Computed values

Crystal  Functional  Mean atomic volume [Å^3/atom]  experimental value
anhydrous phase B (Mg14Si5O24)  r²SCAN  9.7  volume = 9.72 Å³/atom (diffraction)